DFT results

Crystal; Space group; System; Theory; Remark; Result; lab value
Mo3Au2; I4/mmm; on the lattice of Nb3Au2; DFT (r2SCAN); -; "density of states within about 0.2 eV of the Fermi energy 0.612 states/eV per atom; polycrystalline shear modulus in the Voigt-Reuss-Hill approximation 52.18 GPa; Young's modulus (Voigt–Reuss–Hill average) 135.2 GPa; C11 165.0 GPa; C12 109.5 GPa; C13 74.84 GPa"; -
ordered Tl2S0.5Se0.5; C2/m; -; rVV10; -; formation enthalpy -0.37 eV per atom; -
Ga5NiFe4; P4/mmm; -; DFT (PBEsol); -; formation enthalpy -0.19 eV per atom; -
antimony pentachloride; P6_3/mmc; at 1 GPa; rev-vdW-DF2; -; V/N 29.1 A^3/atom; SbCl5 (P63/mmc) at ambient pressure: volume 31.50 Å³/atom (diffraction)
Rh2CaS6; P-31m; -; r²SCAN+SOC; -; computed band-gap energy 0.00 eV; -
PbCd2; Fm-3m; -; DFT (LDA); -; formation enthalpy 0.19 eV per atom; -
SnAl8; I4/mmm; -; hybrid DFT (HSE06); without LO-TO splitting; highest-frequency Γ mode without LO–TO splitting 279 1/cm; -
SiC2N4; Pn-3m; +3% biaxial strain in the (001) plane, other dimensions held; HSE06+BSE; -; "EB of the lowest-lying direct exciton 2.059 eV; energy of the first bright exciton 4.131 eV; real part of the complex refractive index at 589 nm with excitonic effects 1.722"; -
Mg2MnSe3; Imm2; spins up-up-down; hybrid DFT (HSE06); -; "maximum spin magnetic moment on a single atom 4.462 Bohr magnetons; energy relative to the solution from a ferromagnetic initial guess -18.82 meV per Mn atom"; -
Rb2CuMnCl6; P-3m1; -; MACE-MPA-0 (machine-learned potential); -; formation enthalpy -1.43 eV per atom; -
Mn3CrMo2; R-3m; -; PET-OMat-S (machine-learned potential); -; "polycrystalline shear modulus in the Voigt-Reuss-Hill approximation 77.47 GPa; Young's modulus (Voigt–Reuss–Hill average) 210.9 GPa; C11 362.9 GPa; C12 205.8 GPa; C13 190.7 GPa; C33 374.0 GPa"; -
Os2PuSi2; I4/mmm; -; DFT (PBEsol); -; magnetic moment per atom 0.99 Bohr magnetons per atom; -
C5H6N2O4; P-1; at 3 GPa; r²SCAN+D3(BJ)-ATM; doubtful; directionally averaged hole effective mass (harmonic mean) 7.931 mₑ; -
BaCuBiS3; P21/m; +0.75% uniaxial strain along [010]; GW (G0W0 from r²SCAN); -; computed min. direct gap 1.458 eV; -
PdPt2Se6; P-31m; +2.25% shear strain between [11-20] and [1-100]; r²SCAN+D3(BJ); -; "mean distance to the closest neighbouring atom 2.507 angstrom; shortest Pt–X distance (X in the first shell) 2.503 angstrom; longest Pt bond length in the first coordination shell 2.519 angstrom"; -
MgVF6; C2/m; -; MACE-MPA-0+D3(BJ) (machine-learned potential); -; V/N 14.4 A^3/atom; -
chrysene (C18H12); -; at 0.5 GPa; r²SCAN+D3(BJ); -; electron band mass 1.16 mₑ; -
Cd2K2STeSe; Cm; -1.5% biaxial strain in the (001) plane; DFT (PBEsol); doubtful; directionally averaged hole effective mass (harmonic mean) 0.456 mₑ; -
IrLu3O6; R-3; -; DFT (PBEsol); -; V/N 13.0 A^3/atom; -
ordered Mg0.125Cd0.5Zn0.375S; P3m1; +1.6% uniaxial strain along [0001]; DFT (PBEsol); -; V/N 22.5 A^3/atom; -
ordered Mg0.25Hg0.75S; P-43m; -; MACE-MPA-0 (machine-learned potential); -; "polycrystalline longitudinal elastic wave velocity vl 3.452 km/s; transverse sound velocity vt of the polycrystalline aggregate 1.641 km/s; ΘD (elastic) 185.3 K"; -
CuScLu2O6; P-1; -; SevenNet-0 (machine-learned potential); -; V/N 11.9 A^3/atom; -
ZrIrCo4; F-43m; +1.5% uniaxial strain along [001]; DFT (LDA); -; "density of states within about 0.2 eV of the Fermi energy 1.407 states/eV per atom; spin polarization ratio near the Fermi energy -53.97 %; maximum spin magnetic moment on a single atom 1.343 Bohr magnetons; magneto-crystalline anisotropy energy per atom (positive values indicate an easy axis) 0.103 meV per atom; magnetocrystalline anisotropy constant K (K > 0 for an easy axis) 1.359 MJ/m³; mL (most magnetic element) 0.063 Bohr magnetons"; -
MnCsO2; Fd-3m; -; DFT (PBEsol); -; V/N 19.2 A^3/atom; -